Simulation summary

formula & space group & system & method & remark & result & lab value \\
\hline
KSbO$_{2}$ & C2/c, no. 15 & - & BEEF-vdW & - & volume per atom 20 Å³ per atom & - \\
Cs$_{2}$Cd$_{2}$SSe$_{2}$ & C2/m, no. 12 & biaxial ε$_{∥}$ = -1%, (100) plane & DFT-HSE06 & - & lowest zone-centre optic mode frequency (negative when imaginary) 30.41 cm^-1 & - \\
Zr$_{2}$FeIn & P4/mmm, no. 123 & - & mBEEF & doubtful: it relaxed to a cell whose proportions differ from the given one's by over 8% & net spin moment 0.2 μ_B/atom & - \\
Zr4Ti3VAs4 & C2/m & - & PET-MAD-S 1.6 (machine-learned potential) & - & formation energy -1.1 eV atom⁻¹ & - \\
BaMgS2O8 & R-3 & -1.2% biaxial strain in the (10-10) plane & r2SCAN+D3(BJ)-ATM & - & average high-frequency dielectric constant 2.657; n$_{avg}$ (long-wavelength limit, mean over directions) 1.630 & - \\
MgAgZn$_{2}$ & I4/mmm, no. 139 & - & DFT-r2SCAN & - & ab-plane ρ × λ 10.13 10⁻¹⁶ Ω m²; (ρλ)_c 14.37 10⁻¹⁶ Ω m² & - \\
LaAuO$_{2}$ & R$\bar{3}$m, no. 166 & biaxial ε$_{∥}$ = +0.5%, (0001) plane & BLYP & - & calculated smallest direct gap 3.002 eV & - \\
Be2PN3 & Cmc21 & - & DFT-PBEsol & without LO-TO splitting & highest optical phonon frequency at Γ 1013 cm^-1 & - \\
KTlPb$_{2}$Cl$_{6}$ & R3, no. 146 & - & mBEEF & - & average electron effective mass 1.04 mₑ & - \\
I2BrF & C2/m & - & PBEsol+D3 & doubtful: it relaxed to a cell whose proportions differ from the given one's by over 8% & average electron effective mass 0.39 mₑ & - \\
ordered Al$_{0.5}$Ga$_{0.5}$P$_{0.25}$As$_{0.75}$ & Pmm2, no. 25 & - & PET-OMat-S (machine-learned potential) & - & formation energy -0.4 eV atom⁻¹ & - \\
hexagonal cadmium(II) telluride & - & biaxial ε$_{∥}$ = +1.5%, (11$\bar{2}$0) plane & DFT-PBEsol & - & strain energy per atom 2.968 meV per atom; ⟨σ$_{∥}$⟩ (tension positive) 0.940 GPa & - \\
TaW4 & R-3m & +1% biaxial strain in the (11-20) plane & PET-OMAD-S (machine-learned potential) & without LO-TO splitting & highest optical phonon frequency at Γ 190 cm^-1 & - \\
Zr$_{2}$TiFe$_{3}$ & R$\bar{3}$m, no. 166 & - & DFT (LDA) & doubtful: the result may owe much to the strain of another method's geometry & net spin moment 0.5 μ_B/atom & - \\
NbMoAs$_{2}$ & Imm2, no. 44 & - & DFT-PBEsol & - & volume per atom 16 Å³ per atom & - \\
Cu3Sn & Immm & - & DFT-PBEsol & - & volume per atom 14 Å³ per atom & Cu3Sn (Cmcm): volume = 14.29 Å³/atom (293 K, diffraction) \\
Rh$_{3}$AsP & I2$_{1}$2$_{1}$2$_{1}$, no. 24 & - & DFT-PBEsol & - & volume per atom 14 Å³ per atom & - \\
NaLuRuH$_{6}$ & F$\bar{4}$3m, no. 216 & - & TM & doubtful & directionally averaged hole effective mass (harmonic mean) 8.528 mₑ & - \\
Pd2Fe7 & P-31m & - & TM & - & mean density of states in a window of roughly ±0.2 eV centred on E$_{F}$ 0.720 states/eV per atom; spin polarization near the Fermi level -62.22 %; maximum site-projected spin moment 2.756 μB & - \\
Sr$_{3}$Fe$_{2}$O$_{5}$ & Immm, no. 71 & pressurized to 4 GPa & r2SCAN+rVV10 & - & net spin moment 0.7 μ_B/atom & - \\
BaCa$_{2}$I$_{6}$ & P$\bar{3}$1m, no. 162 & - & HISS & - & calculated E$_{g}$ 5.3 eV & - \\
TiAu2Sn & P4/mmm & - & DFT-HSE06 & - & volume per atom 18 Å³ per atom & - \\
ordered Hg$_{0.6}$Zn$_{0.4}$Te & I$\bar{4}$m2, no. 119 & uniaxial strain ε = -2.4% along [001] & PET-OMAD-S+D3(BJ) (machine-learned potential) & without LO-TO splitting & highest optical phonon frequency at Γ 188 cm^-1 & - \\
Mo$_2$TiWS$_8$ & P-6m2 & - & HSE06+D3(BJ) & - & calculated E$_{g}$ 0.0 eV & - \\